Calculations on Ta2W2Se5Te3 in P3m1 with PBE+D3(BJ) yield a cell length a of 3.407 angstrom, a length of lattice vector c of 26.29 angstrom, a mass per unit volume of 9.466 g/cm³, a ⟨dNN⟩ of 2.634 angstrom, a shortest Se nearest-neighbour distance of 2.547 angstrom and a distance from selenium to the furthest atom in its first coordination sphere of 2.591 angstrom.
With GLLB-SC, we obtain for trigonal ScGe2SbS5 in No. 156 a calculated direct gap Eg,dir of 1.324 eV.
With DFT (PBE), we obtain for hexagonal TaMnSi in No. 189 a calculated bandgap of 0.00 eV.
Calculations on tetragonal ordered Hf0.25Zr0.5Ti0.25O2 in No. 115 (at 4 GPa) with PET-MAD-S 1.6 (machine-learned potential) yield a mean atomic volume of 10.7 Å3/atom.
Calculations on rutile-type zirconia (-1% biaxial strain parallel to (001)) with DFT (PBEsol) yield a cell length a of 4.805 angstrom, a length of lattice vector c of 3.265 angstrom, a mass per unit volume of 5.428 g/cm³, a ⟨dNN⟩ of 2.080 angstrom, a shortest O nearest-neighbour distance of 2.080 angstrom and a distance from oxygen to the furthest atom in its first coordination sphere of 2.098 angstrom. When unstrained ZrO2 (baddeleyite, P21/c) is measured, the density is 5.89 g/cm³.
With r2SCAN+rVV10, we obtain for trigonal In2AlP3 in No. 156 a calculated direct gap Eg,dir of 1.712 eV.
With DFT-LDA, we obtain for trigonal MgZnPI in No. 156 an elastic stiffness coefficient c33 of 45.86 GPa, an elastic stiffness coefficient c44 of 3.50 GPa, a Poisson's ratio (Voigt–Reuss–Hill average) of 0.397, a longitudinal sound velocity vl (polycrystalline) of 3.497 km s⁻¹, a transverse wave speed cT in a polycrystalline solid of 1.448 km s⁻¹ and a θD from the mean sound velocity of 163.7 K.
Calculations on C in R-3m (+0.5% uniaxial strain along [1-100]) with rev-vdW-DF2 yield a mean atomic volume of 9.1 Å3/atom. In the lab, unstrained C (Fd-3m) shows a volume of 5.67 Å³/atom (diffraction).
Calculations on rhombohedral CuZnNI in No. 160 with r2SCAN meta-GGA yield a mean atomic volume of 17.0 Å3/atom.
With r2SCAN meta-GGA, we obtain for monoclinic ordered Ge0.25Si0.75O2 in No. 10 a hole effective mass (harmonic mean over directions) of 1.259 m_e.
Calculations on InGa4P3As2 in R3m (+2% biaxial strain in the (10-10) plane) with DFT (PBEsol) yield a me* of 0.04 m_e.
Calculations on NbW3C4 in Imm2 (+3% biaxial strain in the (100) plane, other dimensions held) with DFT (PBE) yield a DOS within ~0.2 eV of EF of 0.409 states/eV per atom, a strain-induced change in total energy of 49.83 meV atom⁻¹ and a half-trace of the in-plane stress tensor (compression negative) of 23.20 GPa.
Calculations on cubic Hf4CN3 in No. 221 with AM05 yield a DOS within ~0.2 eV of EF of 0.270 states/eV per atom.
Calculations on monoclinic ordered HfW0.5Mo0.5N2 in No. 12 (uniaxially strained by +2.4% along [010]) with r2SCAN meta-GGA yield a DOS within ~0.2 eV of EF of 0.258 states/eV per atom, a strain-induced change in total energy of 7.699 meV atom⁻¹ and a tension-positive uniaxial stress of 9.241 GPa.
With HSE06 hybrid DFT, we obtain for a sheet of ordered In0.5Ga0.5Se (under an in-plane biaxial strain of +1%) a calculated direct gap Eg,dir of 2.452 eV.
Calculations on HfZrN2 in P-6m2 with DFT (PBEsol) yield a mean atomic volume of 11.6 Å3/atom.
Calculations on trigonal ordered In0.25Ga0.75N in No. 156 (uniaxially strained by -3% along [0001]) with PET-OMat-S (machine-learned potential) yield a strain-induced change in total energy of 10.19 meV atom⁻¹ and a tension-positive uniaxial stress of -8.394 GPa.
With DFT-LDA, we obtain for cubic CdO (cadmium oxide) in No. 225 a mean atomic volume of 12.7 Å3/atom. In the lab, it shows a volume of 12.94 Å³/atom (diffraction).
Calculations on tetragonal Hf2Rh in No. 140 with optB88-vdW yield a ΔHf of -0.60 eV atom⁻¹. Experimentally, Hf2Rh (Fd-3m) has a formation enthalpy of -201 kJ/mol (give or take 0.016).
With PBE+U, we obtain for KAgCoO2 in P-1 a cell length a of 6.442 angstrom, a cell length b of 7.250 angstrom and a length of lattice vector c of 8.270 angstrom.
Calculations on orthorhombic KGe3P3 in No. 26 (+1.2% biaxial strain parallel to (001)) with BLYP+D3 yield a calculated bandgap of 1.13 eV.
With DFT (PBE), we obtain for tetragonal Cr2Fe2C in No. 123 (uniaxially strained by +2% along [001]) (remark: doubtful) a strain averaged over the two transverse directions of -0.264 %.
Calculations on rhombohedral La2ScAlO6 in No. 148 with HSE03 yield a calculated direct gap Eg,dir of 5.953 eV.
Calculations on tetragonal ordered Hf0.25Zr0.75O2 in No. 115 with r2SCAN meta-GGA yield a me* of 0.90 m_e.